DFT results

[rigid-ion Morse (force field)] MgZn2O3 (magnesium zinc oxide) (space group Cmc21, orthorhombic), biaxial ε_∥ = -3%, (001) plane: average volume per atom = 11.5 Å³/atom
[PBE] NiSi (space group Fm-3m): average volume per atom = 13.3 Å³/atom [measured: NiSi (Pnma): volume 12.15 Å³/atom (diffraction)]
[LDA] tetragonal TiPbO3 (space group P4mm, tetragonal), biaxial ε_∥ = -1%, (001) plane: average volume per atom = 12.2 Å³/atom [measured: unstrained TiPbO3 (P4mm): volume 12.67 Å³/atom (158 K, diffraction)]
[r2SCAN] TiSi (titanium silicide) (space group Fm-3m, cubic): average volume per atom = 16.5 Å³/atom
[AM05] TiMoN2 (titanium molybdenum nitride) (space group P63/mmc, hexagonal): average volume per atom = 9.6 Å³/atom
[PBE+U] BeZnS2 (beryllium zinc sulfide) (space group R3m, rhombohedral), biaxial ε_∥ = +1%, (0001) plane: average volume per atom = 17.6 Å³/atom
[Stillinger-Weber (force field)] Hg5STe4 (space group R3m, rhombohedral): average volume per atom = 31.7 Å³/atom
[rigid-ion Morse (force field)] MgSiO3 (space group Cm, monoclinic): average volume per atom = 10.1 Å³/atom [measured: MgSiO3 (Pbca): volume 10.41 Å³/atom (diffraction)]
[PET-OMat-S (machine-learned potential)] Cd2As3I (space group C2/c, monoclinic): average volume per atom = 28.2 Å³/atom [measured: volume 26.35 Å³/atom (diffraction)]
[PET-OMat-S (machine-learned potential)] Al2NP (space group P3m1, trigonal): average volume per atom = 15.3 Å³/atom
[EAM (force field)] cubic Laves phase PbAu2: average volume per atom = 21.1 Å³/atom [measured: volume 20.75 Å³/atom (diffraction)]
[PBEsol] 8H-SiC, biaxial ε_∥ = +0.8%, (10-10) plane: average volume per atom = 10.5 Å³/atom [measured: unstrained SiC (8-layer polytype, P63mc): volume 10.34 Å³/atom (diffraction)]
[GFN1-xTB (tight binding)] GaAlAs2 (gallium aluminum arsenide) (space group P3m1, trigonal): average volume per atom = 22.8 Å³/atom
[PBEsol] SnS2 (space group Fd-3m): average volume per atom = 23.1 Å³/atom
[MACE-MPA-0 (machine-learned potential)] FeCoSi4 (iron cobalt silicide) (space group R-3m, rhombohedral), biaxial ε_∥ = +2.4%, (0001) plane: average volume per atom = 13.4 Å³/atom
[PET-MAD-S 1.6 (machine-learned potential)] RuZr2NbN4 (ruthenium zirconium niobium nitride) (space group Cmmm, orthorhombic): average volume per atom = 11.2 Å³/atom
[GFN1-xTB (tight binding)] SnGeSi6 (space group R3m, rhombohedral): average volume per atom = 23.2 Å³/atom
[r2SCAN] HfTi3Si4 (space group Pmmm): average volume per atom = 15.2 Å³/atom
[PBEsol] Li4NbCu3O8 (lithium niobium copper oxide) (space group C2/m, monoclinic), biaxial ε_∥ = +4.5%, (001) plane: average volume per atom = 10.0 Å³/atom
[SevenNet-0 (machine-learned potential)] intermetallic SrVBi2 (space group I4/mmm, tetragonal), biaxial ε_∥ = -0.5%, (001) plane: average volume per atom = 29.8 Å³/atom
[PBE] Fe3GaB (iron gallium boride) (space group Pm-3m, cubic), AFM stacking of FM (111) layers: average volume per atom = 11.7 Å³/atom
[EAM (force field)] intermetallic Mo4Ag (space group Fmmm, orthorhombic), uniaxially strained by -1.5% along [010]: average volume per atom = 16.0 Å³/atom
[PBE] Li2ZnSnS4 (space group I-42m): average volume per atom = 21.6 Å³/atom
[PBEsol] SnMg4SiO8 (space group C2/m, monoclinic): average volume per atom = 10.6 Å³/atom
[PET-OMAD-S (machine-learned potential)] Hf2Zr3TiN6 (hafnium zirconium titanium nitride) (space group P3m1, trigonal), biaxial ε_∥ = -1.2%, (0001) plane: average volume per atom = 11.1 Å³/atom
[PBEsol] BaCaSb4 (barium calcium antimonide) (space group Pm, monoclinic), biaxial ε_∥ = -1%, (100) plane: average volume per atom = 30.5 Å³/atom
[SevenNet-l3i5 (machine-learned potential)] InGaAl4P6 (indium gallium aluminum phosphide) (space group C222, orthorhombic), uniaxially strained by +1.5% along [010]: average volume per atom = 21.8 Å³/atom
[MACE-MPA-0 (machine-learned potential)] ε-FeSi (space group P213): average volume per atom = 10.7 Å³/atom
[LDA] TaW2MoS8 (tantalum tungsten molybdenum sulfide) (space group Pmm2, orthorhombic): average volume per atom = 17.0 Å³/atom
[r2SCAN+rVV10] tetragonal PdBi2: average volume per atom = 24.6 Å³/atom [measured: volume 24.46 Å³/atom (diffraction)]
[MS2] Ti2TaCu3 (space group P3m1): average volume per atom = 14.5 Å³/atom
[PBEsol] Nb3HfO8 (niobium hafnium oxide) (space group Immm, orthorhombic): average volume per atom = 11.9 Å³/atom